- MnCu<sub>5</sub> intermetallic [Cmmm]: PBEsol lowest optical phonon frequency at Γ (imaginary shown as negative) 155.5 1/cm
- Sc<sub>2</sub>MoAl<sub>2</sub>Ga intermetallic [C2/m]: r²SCAN average distance from Al to its 6 nearest neighbors 2.663 Å, average distance from Ga to its 6 nearest neighbors 2.662 Å
- ordered Hf<sub>1.5</sub>ZrTi<sub>0.5</sub>Sn [Fmmm]: r²SCAN E<sub>f</sub> -0.3 eV/atom
- BaNi [P63/mmc]: r²SCAN E<sub>f</sub> 0.1 eV/atom
- Nb<sub>2</sub>VRh intermetallic [P4/mmm]: HSE06 electronic DOS in a window of about ±0.2 eV centered on the Fermi energy 0.618 states/eV per atom, Fermi velocity averaged over the Fermi surface 3.697 10⁵ m/s
- Ag<sub>6</sub>TeO<sub>6</sub> [R-3]: MACE-MPA-0 (machine-learned potential) average volume per atom 15 Å^3/atom
- Na<sub>2</sub>TaBiO<sub>6</sub> (sodium tantalum bismuth oxide) [Fm-3m]: MACE-MPA-0 (machine-learned potential) (remark: without LO-TO splitting) top zone-centre optical mode 826 1/cm
- VInO<sub>4</sub>-V, +3% isotropic strain within the (001) plane: PBEsol+DMFT largest long-lived d-shell local moment in the paramagnetic state 0.019 μ_B, largest instantaneous d-shell magnetic moment 1.456 μ_B
- ordered AlAs<sub>0.8</sub>Sb<sub>0.2</sub> [Imm2]: r²SCAN (remark: without LO-TO splitting) top zone-centre optical mode 368 1/cm
- WSb<sub>2</sub> (tungsten antimonide) [I4/mcm]: PBEsol electronic DOS in a window of about ±0.4 eV centered on the Fermi energy 0.631 states/eV per atom, highest zone-center phonon frequency of the computed cell 189.9 1/cm
- CdBa<sub>2</sub>TeO<sub>6</sub> [R-3], +3.6% isotropic strain within the (0001) plane: r²SCAN calculated band gap E<sub>g</sub> 1.6 eV [experiment: unstrained CdBa2TeO6 (I4/m): band gap = 3.3 eV (powder, diffuse reflectance)]
- AgRhSnS<sub>4</sub> (silver rhodium tin sulfide) [Imma]: GW (G0W0@r2SCAN) calculated minimum direct band gap 1.751 eV
- In2GaAlP4 [R3m]: GFN1-xTB (tight binding) average volume per atom 24 Å^3/atom
- Ca<sub>2</sub>MnO<sub>3</sub> (calcium manganese oxide) [P-3m1]: r2SCAN+rVV10 largest single-site spin moment (m<sub>max</sub>) 4.432 μ_B
- K<sub>2</sub>NaZnF<sub>6</sub> (potassium sodium zinc fluoride) [Fm-3m]: HSE06 E<sub>f</sub> -2.4 eV/atom
- SnCaSeO<sub>6</sub> [P312]: HISS+SOC K<sub>0</sub> 121 GPa